First-principles data

1. ordered K0.5Na0.5Sr0.5Ca0.5I3 (R3, No. 146), +1% uniaxial strain parallel to [11-20]: DFT-HSE06 computed Eg (direct) 5.177 eV
2. Y5N (R-3m, No. 166), -2.25% uniaxial strain parallel to [1-100]: r2SCAN+SOC density of states N(E) averaged over approximately EF ± 0.2 eV 0.998 states/eV per atom
3. Cs3MoO3Cl3 (R3, No. 146): DFT-HSE06 (remark: doubtful) hole conductivity effective mass (directional harmonic mean) 3.291 m₀
4. Zn2HgP6F6 (C2/m, No. 12): r2SCAN+rVV10 hole conductivity effective mass (directional harmonic mean) 2.493 m₀, Voigt–Reuss–Hill shear modulus 27.68 GPa, VRH Young's modulus 69.55 GPa, νH 0.256
5. Ga2Al2PSb3 (C2), on the lattice of Ga2Al2AsSb3: DFT-r2SCAN Debye temperature from elastic constants 313.3 K
6. Cs2InBiBr6 (Fm-3m, No. 225), (001) plane strained biaxially by +2%: PET-OMat-S (machine-learned potential) average volume per atom 45 Å3/atom
7. C14H6Mn2O6 (P-1, No. 2), P = 1.5 GPa: rVV10 (remark: doubtful) conduction-band effective mass 5.94 m₀
8. Ba3SrRh2O9 (P-3m1): DFT-PBEsol density of states N(E) averaged over approximately EF ± 0.4 eV 0.483 states/eV per atom, spin polarization near EF -38.98 %, maximum site-projected spin moment 0.844 μB
9. Ca2GeTe4 (P2_1/m, No. 11): DFT-PBEsol ΔEf -0.8 eV atom⁻¹
10. VTaCS2 (P3m1, No. 156): PET-OMat-S (machine-learned potential) (remark: doubtful: it includes the strain energy of another functional's geometry) ΔEf -0.8 eV atom⁻¹
11. H8Co3P2O12 (P2_1/c, No. 14): DFT-HSE06 calculated density 3.316 g/cm3, ⟨dNN⟩ 1.332 angstrom, lattice constant a 9.191 angstrom, lattice constant b 4.630 angstrom, length of lattice vector c 10.50 angstrom, β (conventional cell) 100.5 deg
12. SnMo3Se6Te2 (P3m1, No. 156), P = 4.5 GPa: rev-vdW-DF2 average volume per atom 21 Å3/atom
13. BaLaFe4O7 (I-4, No. 82): SevenNet-l3i5 (machine-learned potential) average volume per atom 15 Å3/atom
14. ordered In0.4Ga0.4Al0.2Sb (C222_1, No. 20): DFT-HSE06 computed E_gap 0.8 eV
15. C6H4BCl3N2Te (C2/m, No. 12): DD-r2SCANH computed Eg (direct) 2.833 eV
16. Ca2Rh3Pt (R-3m), at 5 GPa: DFT-PBEsol computed E_gap 0.0 eV
17. β-Lu2Si2O7: DFT (LDA) computed Eg (direct) 4.517 eV; vs experimental value: optical gap = 7.15 eV (10 K, exciton peak in synchrotron VUV luminescence excitation)
18. La2Pd2Ag (Cmmm, No. 65), (001) plane strained biaxially by -1%: CHGNet 0.3.0 (machine-learned potential) average volume per atom 25 Å3/atom
19. LuMoN2 (R-3m, No. 166): WC (remark: doubtful: it includes the strain energy of another functional's geometry) ΔEf -1.1 eV atom⁻¹
20. PbCd2SSe2 (Cm, No. 8): TASK (remark: doubtful) hole conductivity effective mass (directional harmonic mean) 1.101 m₀
21. LaPtAuCd2 (P4/nmm): PET-MAD-S 1.6 (machine-learned potential) Voigt–Reuss–Hill shear modulus 25.13 GPa, VRH Young's modulus 68.46 GPa, second-order elastic constant C11 106.7 GPa, second-order elastic constant C12 78.28 GPa, second-order elastic constant C13 64.60 GPa, second-order elastic constant C33 117.5 GPa
22. CI3F (Pnma): r2SCAN+D3(BJ)+SOC ΔEf -0.3 eV atom⁻¹
23. Li2Ni2TeO6 (C2/m, No. 12): PBEsol+DMFT (remark: not the ground state) maximum long-time d-shell magnetic moment in the paramagnetic phase 1.870 μB, maximum instantaneous local moment of a d shell 1.906 μB
24. Al4Sb3Se (Cmmm, No. 65), constrained to the Sc4Sb3Se lattice: BEEF-vdW density of states N(E) averaged over approximately EF ± 0.2 eV 0.480 states/eV per atom